Ga3InN3As (P3m1); r2SCAN+SOC; volume 15.1 Å³ per atom
Rb2AuBr (R3m); PET-OMat-S (machine-learned potential); volume 44.2 Å³ per atom
TiTa4 (R-3m), -3.6% biaxial strain in the (0001) plane; DFT (r2SCAN); volume 17.2 Å³ per atom
manganese phosphide MnP (Cmcm, orthorhombic); DFT (LDA); volume 10.9 Å³ per atom; vs experiment: MnP (Pnma): volume 12.34 Å³/atom (diffraction)